Computed values

r2SCAN run on TiOs (Pm-3m), using the HfOs cell parameters finished: density of states within about 0.2 eV of the Fermi energy = 0.168 states/eV per atom
LDA run on Al2Mo (Fm-3m) (remark: doubtful) finished: net magnetic moment μ = 0.08 μB/atom
PBE run on W2CuAl5 (P4/mmm), -1.6% biaxial strain in the (110) plane finished: unit cell dimension a = 3.762 Å, c = 8.118 Å, D_calc = 8.182 g/cm³, mean NN distance = 2.632 Å, smallest first-neighbour distance of tungsten = 2.632 Å, maximum first-shell bond length around tungsten = 2.829 Å
PET-OMat-S (machine-learned potential) run on In3P2As (I-4m2), +1.6% biaxial strain in the (100) plane finished: volume per atom = 28.1 Å3/atom
MACE-MPA-0 (machine-learned potential) run on ZnSe, uniaxial [111] strain of -2% finished: strain energy per atom = 2.766 meV per atom, applied uniaxial stress (σ > 0 for tension) = -1.854 GPa
PET-OMat-S (machine-learned potential) run on hcp Ti, ε = +4.5% along [11-20], all other strain components zero finished: strain energy per atom = 18.64 meV per atom, applied uniaxial stress (σ > 0 for tension) = 6.383 GPa
PBE+D3(BJ) run on Al4Te2SeS (Cm) finished: ⟨d⟩ from the Al site to its 4 NNs = 2.538 Å
PW91 run on CoGa3 (P42/mnm) finished: theoretical bandgap = 0.00 eV [observed: band gap = 0 eV (tetragonal, a metal, no gap)]
SevenNet-l3i5 (machine-learned potential) run on CaLaAlO4 (I4mm) (remark: without LO-TO splitting) finished: highest optical phonon frequency at Γ = 677 cm-1
PBE run on ordered W0.5Mo0.5O3 (P4mm) (remark: without LO-TO splitting) finished: highest optical phonon frequency at Γ = 985 cm-1
PET-OMat-S (machine-learned potential) run on LiAlSn2As4 (I-4), at 3 GPa finished: volume per atom = 24.8 Å3/atom
PBEsol run on FePd (P-6m2) finished: theoretical bandgap = 0.00 eV
r²SCAN+D3(BJ) run on Cu2InAlO4 (P-3m1) finished: elastic stiffness coefficient c33 = 479.3 GPa, elastic stiffness coefficient c44 = 26.17 GPa, Poisson's ratio ν_H in the Hill approximation = 0.353, v_L (polycrystal) = 6.234 km/s, isotropic aggregate V_S = 2.970 km/s, Debye temperature from elastic wave velocities = 439.1 K
PBE run on soda niter (NaNO3), uniaxial [11-20] strain of +1% finished: strain energy per atom = 0.169 meV per atom, applied uniaxial stress (σ > 0 for tension) = 0.394 GPa
optB88-vdW run on LuNi2B2C (I4/mmm) finished: volume per atom = 10.6 Å3/atom
HSE06 run on Sc2MnAlO6 (P4/mmm), under an applied pressure of 8 GPa finished: theoretical bandgap = 0.00 eV
PBE+D3(BJ) run on ordered W0.5Mo0.5S2 (Cm), under biaxial strain of -1.2% in the (100) plane finished: hole effective mass (harmonic mean over directions) = 0.725 m₀, strain energy per atom = 4.872 meV per atom, average in-plane normal stress (+ tensile, − compressive) = -3.657 GPa
PBEsol run on ScGaAs2O8 (P-4), using the ScGaP2O8 cell parameters (remark: doubtful) finished: mean NN distance = 1.742 Å, ⟨d⟩ from the As site to its 4 NNs = 1.712 Å
r2SCAN run on PbS2 (I4/mcm), +1% biaxial (100) strain at constant perpendicular cell length finished: theoretical bandgap = 0.38 eV
HSE06 run on TaVS2Se2, free-standing 2D crystal, using the TaNbS2Se2 cell parameters finished: largest atomic spin magnetic moment = 1.759 μB
PBEsol run on rocksalt MgSe finished: bulk elastic modulus = 65 GPa [observed: bulk modulus = 62.8 GPa (powder, energy-dispersive X-ray diffraction under pressure)]
HSE06 run on BN (F-43m) finished: theoretical bandgap = 5.96 eV [observed: band gap = 6.4 eV (cubic)]
r²SCAN+rVV10 run on Al2Ge2Se2S3 (P3m1) finished: D(E_F) = 0.011 states/eV per atom
PBEsol run on ordered In0.5Ga0.5N (R-3m) (remark: doubtful) finished: hole effective mass (harmonic mean over directions) = 0.598 m₀